Computed values

Pb2SrCaTi4O12 [I4/mmm] by PBE+U (remark: doubtful) => electron effective mass 0.66 m_e
pyrolusite (manganese dioxide), biaxial ε∥ = -0.5%, (001) plane by LDA+U => calculated band gap 0.3 eV [experiment: unstrained MnO2 (β, P42/mnm): band gap = 0.26 eV]
La6V23C [Fm-3m] by PBE => volume 17 Å³/atom
InGaPAs [R3m], biaxial ε∥ = +1%, (0001) plane by PBE => energy relative to the unstrained cell 1.919 meV/atom, mean in-plane stress, positive in tension 1.270 GPa
Sn2Si4C3Ge3 [Cm], biaxial ε∥ = +2.4%, (010) plane by PBEsol => volume 17 Å³/atom
Cu6AlSn [Pmm2], +1.5% uniaxial strain along [001] by SevenNet-0 (machine-learned potential) => energy relative to the unstrained cell 0.530 meV/atom, uniaxial stress, positive in tension 0.855 GPa
Ge7Si5 [Cm], +1.5% shear, axes [001] and [010] by MACE-MPA-0 (machine-learned potential) => energy relative to the unstrained cell 0.695 meV/atom, shear stress 0.671 GPa
Ca2AlSb [Amm2] by LDA => formation energy -0.7 eV/atom
Sc2Ge2Se5 [P-3m1] by PBE0 => calculated smallest direct gap 1.919 eV
L12 Ni3Fe [Pm-3m] by PW91 => elastic Debye temperature 488.6 K [experiment: Ni3Fe (phase not stated): Debye temperature = 400 K (calorimetric, approximate value, specific heat)]
Mg3Zn5O8 [Pm], +1.5% shear, axes [001] and [010] by PBE0@PBE => calculated band gap 4.0 eV
NbMo3N4 [P-6m2] by PBEsol => elastic constant C33 782.2 GPa, elastic constant C44 252.1 GPa
Pb4SSeTe2 [P2/m], +5.4% shear, axes [100] and [010] by HSE03 => calculated smallest direct gap 0.649 eV
AlTiO3 [P3m1], on the lattice of AlYO3 by PBE+D3(BJ) => magnetic moment 0.2 μB/atom
RuPtNi2 [R-3m] by PET-OMat-S (machine-learned potential) => formation energy 0.0 eV/atom
CsRb [P4/mmm], biaxial ε∥ = -2.4%, (001) plane by SevenNet-l3i5 (machine-learned potential) => volume 104 Å³/atom
cubic germanium telluride [Fm-3m] by LDA => volume 25 Å³/atom [experiment: volume = 26.81 Å³/atom (diffraction)]
CaLaFe3O7 [Cmm2] by PBE+U => formation energy -2.4 eV/atom
ZrTi2N3 [Immm], +1% biaxial strain parallel to (001), zero out-of-plane strain by r2SCAN => mean distance to the nearest neighbour 2.152 Å, shortest distance from Zr to its first shell of neighbours 2.213 Å, longest distance from Zr to its first shell of neighbours 2.246 Å
Nb2Mo2Ge3Si5 [Amm2] by PBEsol => density of states within about 0.4 eV of the Fermi level 0.301 states/eV per atom
TaNbN2 [P-6], biaxial ε∥ = -1%, (0001) plane by PBEsol => lattice constant a 5.137 Å, lattice constant c 5.817 Å, density 11.31 g/cm³, mean distance to the nearest neighbour 2.063 Å, shortest distance from Nb to its first shell of neighbours 2.027 Å, longest distance from Nb to its first shell of neighbours 2.158 Å
In3Ga4As3Sb4 [R3m], under uniaxial strain of +1.5% in the [0001] direction by PBE => lattice constant a 4.374 Å, lattice constant c 76.45 Å, density 5.250 g/cm³, mean distance to the nearest neighbour 2.642 Å, shortest distance from Ga to its first shell of neighbours 2.510 Å, longest distance from Ga to its first shell of neighbours 2.723 Å
ScAlO3 (scandium aluminate) [R3c] by PBEsol (remark: doubtful) => electron effective mass 3.84 m_e
rutile tin dioxide [P4_2/mnm], +2% biaxial strain parallel to (110), zero out-of-plane strain by HSEsol => calculated band gap 2.3 eV [experiment: SnO2 (P42/mnm): band gap = 3.6 eV (n-type)]